Calculations on a neutral Zn-on-Cd antisite defect (ZnCd) in Cd1 S6 Zn5 in #8 (simulation box of 48 atoms) with N12-SX yield a calculated maximum bandgap in the neighbourhood of the Fermi energy of 3.260 eV and a calculated E_LUMO − E_HOMO of 3.260 eV.

Calculations on Ba3 P1 Sb2 in #189 with HSE06 hybrid DFT yield a calculated maximum bandgap in the neighbourhood of the Fermi energy of 0.878 eV and a calculated E_LUMO − E_HOMO of 0.878 eV.

With r2SCAN meta-GGA, we obtain for a neutral Li vacancy (VLi) in Li1 O6 Sr3 Ta1 in #167 (simulation box of 44 atoms) a calculated maximum bandgap in the neighbourhood of the Fermi energy of 4.416 eV and a calculated E_LUMO − E_HOMO of 0.000 eV.

With r²SCAN+D3(BJ), we obtain for Y substituting for La in LaAl3O6 in C2/c (1 in 4) a calculated maximum bandgap in the neighbourhood of the Fermi energy of 4.727 eV and a calculated E_LUMO − E_HOMO of 4.727 eV.

With SOGGA11-X, we obtain for Cs2 F4 O2 Os1 in #12 (remark: doubtful) a calculated maximum bandgap in the neighbourhood of the Fermi energy of 5.650 eV.

With HSE06 hybrid DFT, we obtain for As replacing Sb (AsSb) (site 4 of 6) in Ga1 In5 Sb6 in #8 (1 out of 18) a calculated maximum bandgap in the neighbourhood of the Fermi energy of 0.325 eV and a calculated E_LUMO − E_HOMO of 0.325 eV.

As measured, NbI5 (phase not stated) has a band gap of 1.0 eV. Calculations on niobium pentaiodide in #14 with rev-vdW-DF2 yield a calculated maximum bandgap in the neighbourhood of the Fermi energy of 0.608 eV and a calculated E_LUMO − E_HOMO of 0.608 eV.

Calculations on S substituting for O in Rb2In2As2O in C2/m (1 in 4) with DD-r²SCANH yield a calculated maximum bandgap in the neighbourhood of the Fermi energy of 1.778 eV and a calculated E_LUMO − E_HOMO of 1.778 eV.

With HSE06 hybrid DFT, we obtain for a neutral Cu-on-Se antisite defect (CuSe) (site 2 of 2) in Cu2 O2 Sc1 Se2 Y1 in #99 (simulation box of 32 atoms) (remark: doubtful: the moment doesn't fit the electron count, so bands are partly filled on this k-mesh) a calculated maximum bandgap in the neighbourhood of the Fermi energy of 1.057 eV, a calculated E_LUMO − E_HOMO of 0.000 eV, a net spin magnetization integrated over the cell of 0.750 μ_B and a maximum local spin moment of 0.045 μ_B.

Calculations on Br replacing Se (BrSe) (site 2 of 2) in Ga5 In1 S4 Se2 in #8 (1 out of 6) with HSE06+D3(BJ) yield a calculated maximum bandgap in the neighbourhood of the Fermi energy of 1.947 eV and a calculated E_LUMO − E_HOMO of 0.000 eV.

With GW (G0W0 from r²SCAN), we obtain for a neutral S-on-Te antisite (site 4 of 5) in Cd2Zn4STe5 in P1 (24-atom cell) a calculated maximum bandgap in the neighbourhood of the Fermi energy of 1.901 eV and a calculated E_LUMO − E_HOMO of 1.901 eV.

Experimentally, B3Si (Imma) has a band gap of 2.0 eV (diffuse reflectance). With HSE06 hybrid DFT, we obtain for B3Si in Imma a calculated maximum bandgap in the neighbourhood of the Fermi energy of 2.159 eV and a calculated E_LUMO − E_HOMO of 2.159 eV.

In experiments on undoped InSb (zincblende, F-43m), the band gap is 0.17 eV (300 K). With HSE12, we obtain for Sc replacing In (ScIn) in indium antimonide in #156 (1 out of 18) a calculated maximum bandgap in the neighbourhood of the Fermi energy of 0.886 eV and a calculated E_LUMO − E_HOMO of 0.886 eV.

In experiments on undoped ZnTiO3 (R-3), the band gap is 3.06 eV. Calculations on Cd substituting for Zn in ilmenite-type ZnTiO3 in R-3 (25% Cd) with HSE06 hybrid DFT yield a calculated maximum bandgap in the neighbourhood of the Fermi energy of 4.810 eV and a calculated E_LUMO − E_HOMO of 4.810 eV.

With HISS, we obtain for a neutral O interstitial in La3SbO7 in Cmcm (44-atom cell) a calculated maximum bandgap in the neighbourhood of the Fermi energy of 5.466 eV and a calculated E_LUMO − E_HOMO of 5.466 eV.

Calculations on Cd3 S7 Zn4 in #8 with DFT-LDA yield a calculated maximum bandgap in the neighbourhood of the Fermi energy of 1.264 eV and a calculated E_LUMO − E_HOMO of 1.264 eV.